Simulation summary

At the r2SCAN meta-GGA level, Er$_2$S$_3$ (P2$_1$/m, monoclinic) shows a mean Bader basin volume V$_{Bader}$ of Er of 14.8 Å³ and a mean Bader basin volume V$_{Bader}$ of S of 27.5 Å³.
According to r2SCAN meta-GGA, Ca$_5$Ir$_3$O$_{12}$ (P$\bar{6}$2m, hexagonal) has a mass density of 6.57 g/cm^3.
At the r2SCAN meta-GGA level, KAgF$_3$ (Pnma, orthorhombic) shows a largest magnetic moment from the spin density integrated over an atomic sphere of 0.46 μ_B, an average spin splitting in the highest 1 eV of occupied states of 0.003 eV, a mean spin splitting ⟨ΔE$_s$⟩ of the empty bands (lowest 1 eV) of 0.00 eV and a total energy of the lowest non-AM ordering minus that of the lowest AM ordering of 0.4 meV per magnetic atom. In experiments on KAgF3 (Pnma), the ordered moment is 0.47 μB (orthorhombic distorted perovskite, for Ag, 2 K, powder neutron diffraction).
At the r2SCAN meta-GGA level, Ag$_2$SnV$_3$S$_6$ (P$\bar{6}$2m, hexagonal) shows a largest magnetic moment from the spin density integrated over an atomic sphere of 0.56 μ_B.
According to r2SCAN meta-GGA, YAgF$_4$ (Cmmm, orthorhombic) has a 4d-projected electron count per Ag site in the occupied bands of 10, an occupied Ag 4d band center relative to the valence band maximum of -0.83 eV, a 4d-projected electron count per Y site in the occupied bands of 0.9, an occupied Y 4d band center relative to the valence band maximum of -5.04 eV, a 2p-projected electron count per F site in the occupied bands of 5.6 and an occupied F 2p band center relative to the valence band maximum of -4.37 eV.
At the r²SCAN+U level, Ba3NiNb2O9 (P-3m1) shows a 5p-projected electron count per Ba site in the occupied bands of 5.9, an occupied Ba 5p band center relative to the valence band maximum of -10.32 eV, a 3d-projected electron count per Ni site in the occupied bands of 8.2, an occupied Ni 3d band center relative to the valence band maximum of -2.46 eV, a 4d-projected electron count per Nb site in the occupied bands of 2.6 and an occupied Nb 4d band center relative to the valence band maximum of -3.35 eV.
According to r2SCAN meta-GGA, Ti$_4$MoPd$_3$ (P4/mmm, tetragonal) has an average volume per atom of 15.7 Å³ per atom.
According to r2SCAN meta-GGA, Nb$_4$Mo$_3$Re (Pmmm, orthorhombic) has a mean Bader effective charge Q$_B$ of Nb of 0.72 e, a mean Bader effective charge Q$_B$ of Mo of -0.52 e and a mean Bader effective charge Q$_B$ of Re of -1.32 e.
At the r2SCAN meta-GGA level, HgPd2PtO6 (Cmmm) shows a 5d-projected electron count per Hg site in the occupied bands of 9.9, an occupied Hg 5d band center relative to the Fermi level of -5.86 eV, a 4d-projected electron count per Pd site in the occupied bands of 8.0, an occupied Pd 4d band center relative to the Fermi level of -4.46 eV, a 5d-projected electron count per Pt site in the occupied bands of 8.1 and an occupied Pt 5d band center relative to the Fermi level of -3.25 eV.
At the r²SCAN+U level, Sr2Ti6O13 (C2/m) shows a mean Bader basin volume V$_{Bader}$ of Sr of 17.7 Å³, a mean Bader basin volume V$_{Bader}$ of Ti of 7.2 Å³ and a mean Bader basin volume V$_{Bader}$ of O of 13.8 Å³.
According to r²SCAN shifted to the HSE06 gap, Al$_2$S$_3$ (Cc, monoclinic) has a lowest photon energy with direct absorption coefficient α$_{dir}$ ≥ 1 μm⁻¹ of 4.10 eV, a calculated absorption onset energy minus bandgap of 0.48 eV, a lowest photon energy with direct absorption coefficient α$_{dir}$ ≥ 10 μm⁻¹ of 4.88 eV, a direct absorption coefficient at 589 nm of 0.00 per μm and an ideal solar cell efficiency for a 0.5 μm thick absorber with direct absorption only of 0.0 %.
At the r²SCAN+rVV10 level, Cs$_5$AlH$_8$ (I$\bar{4}$, tetragonal) shows a NN Al–H separation of 1.63 Å and a NN Cs–H separation of 2.94 Å.